First-principles data

| Compound | Symmetry | System | Theory | Result | measured |
|---|---|---|---|---|---|
| β-gallium oxyhydroxide | - | - | r2SCAN+rVV10 | mass density 5.47 g/cm³; energy above the lowest-energy combination of other phases 10 meV/atom; atomization energy per atom 4.54 eV atom⁻¹ | GaO(OH) (phase not stated): density 5.23 g/cm³ (orthorhombic) |
| FeB-type zirconium monogermanide | - | - | DFT (r2SCAN) | mass density 7.23 g/cm³; energy above the lowest-energy combination of other phases -27 meV/atom; atomization energy per atom 5.66 eV atom⁻¹; density of states at the Fermi level 0.17 per eV per atom | - |
| CaIrF6 | R-3 | - | DFT (r2SCAN) | K0 15 GPa | - |
| strontium hydroxyfluoride | Pmn21 | - | DFT (r2SCAN) | ΔHf -2.78 eV atom⁻¹ | - |
| Au8Cd | I4/mmm | (100) facet | DFT (r2SCAN) | work function φ 4.68 eV | - |
| Fe2ReAl | Fm-3m | (331) facet | DFT (r2SCAN) | work function φ 4.52 eV | - |
| CaC2-type lanthanum dicarbide | - | - | DFT (r2SCAN) | magnetization M 0.00 μ_B/atom | - |
| neodymium carbodiimide | C2/m | - | DFT (r2SCAN) | mass density 4.35 g/cm³; energy above the lowest-energy combination of other phases -302 meV/atom | - |
| La2Pt8B | Amm2 | - | DFT (r2SCAN) | shear modulus of elasticity 61 GPa; Young's modulus of elasticity 164 GPa | - |
| NaScTiO4 | Pmc21 | - | DFT (r2SCAN) | mass density 3.88 g/cm³; energy above the lowest-energy combination of other phases 10 meV/atom; atomization energy per atom 6.26 eV atom⁻¹ | - |
| Ta2CoB2 | P4/mbm | (310) facet | DFT (r2SCAN) | surface energy 3.30 J m⁻² | - |
| monoclinic lanthanum borate | - | - | hybrid DFT (HSE06) | volume per atom 12.9 A^3/atom | volume 12.86 Å³/atom (diffraction) |
| Li4Pt3Si | R32 | - | DFT (r2SCAN) | mass density 9.39 g/cm³; energy above the lowest-energy combination of other phases -37 meV/atom; atomization energy per atom 4.26 eV atom⁻¹; density of states at the Fermi level 0.27 per eV per atom | - |
| Tl6TeO12 | R-3 | - | DFT (r2SCAN) | shear modulus of elasticity 43 GPa; Young's modulus of elasticity 117 GPa | - |
| K3Cu3P2 | R-3m | - | hybrid DFT (HSE06) | calculated minimum direct band gap 2.09 eV | - |
| Ca2Ir2Si | C2/c | - | the RPA on formation and cohesion (on r2SCAN's orbitals) | E_coh (RPA) 5.08 eV atom⁻¹; formation energy E_f at the RPA level -0.669 eV atom⁻¹ | - |
| Ta2V3C4 | C2/m | - | DFT (r2SCAN) | mass density 9.76 g/cm³; energy above the lowest-energy combination of other phases 88 meV/atom; atomization energy per atom 7.30 eV atom⁻¹; density of states at the Fermi level 0.41 per eV per atom | - |
| Ce3Fe2Ni7 | R-3m | - | DFT (r2SCAN) | mass density 8.88 g/cm³; energy above the lowest-energy combination of other phases 39 meV/atom; atomization energy per atom 4.73 eV atom⁻¹; density of states at the Fermi level 1.07 per eV per atom | - |
| BaTiN2 | P4/nmm | - | hybrid DFT (HSE06) | calculated minimum direct band gap 1.99 eV | - |
| HfO2 | P42/nmc | - | r2SCAN+rVV10 | ΔHf -3.82 eV atom⁻¹ | HfO2 (monoclinic, P21/c): formation enthalpy -1144.7 kJ/mol (298 K) |
| Be2Si2AsP3 | C2 | - | r2SCAN+rVV10 | volume per atom 17.1 A^3/atom | - |
| Ba2Bi2O5 | P21/c | - | hybrid DFT (HSE06) | calculated minimum direct band gap 3.00 eV; calculated band gap with SOC 2.81 eV | - |
| Li2SrCl4 | I-4 | - | DFT (r2SCAN) | magnetization M 0.00 μ_B/atom | - |
| BaCoSi2 | Pmmn | - | DFT (r2SCAN) | volume per atom 20.2 A^3/atom | - |
| α-MnMoO4 | C2/m | double counting: following, bands: r2scan, kelvin: 600 | r2SCAN+DMFT at 600 K, paramagnetic | paramagnetic bandgap Eg calculated with DMFT 2.51 eV; largest dynamically screened local magnetic moment along a single axis in the paramagnetic phase (DMFT) 4.80 μ_B; largest equal-time local moment along one axis in DMFT 4.82 μ_B | - |
| Li2TiTeO6 | Pnn2 | - | DFT (r2SCAN) | shear modulus of elasticity 62 GPa; Young's modulus of elasticity 156 GPa | - |
| Ca5P3H | P63/mcm | (11-22) facet | r2SCAN+rVV10 | surface energy 0.96 J m⁻² | - |
| Bi3InSe6 | R3m | - | hybrid DFT (HSE06) | calculated bandgap energy 0.97 eV | Bi1.5In0.5Se3 (alloy, R-3m): band gap 0.6 eV (film, optical) |
| Y4Ni2Zn3 | P2/m | - | DFT (r2SCAN) | shear modulus of elasticity 30 GPa; Young's modulus of elasticity 79 GPa | - |
| perfluoropentacene | C2/m | - | G0W0@r2SCAN, before the exciton | calculated G₀W₀ quasiparticle gap (excitonic effects neglected) 4.41 eV | - |
| FeZrNbO6 | P42nm | - | r2SCAN+U | mass density 5.29 g/cm³; energy above the lowest-energy combination of other phases 51 meV/atom | - |
| Ca2Au3Ga6 | P-62m | - | DFT (r2SCAN) | volume per atom 20.1 A^3/atom | - |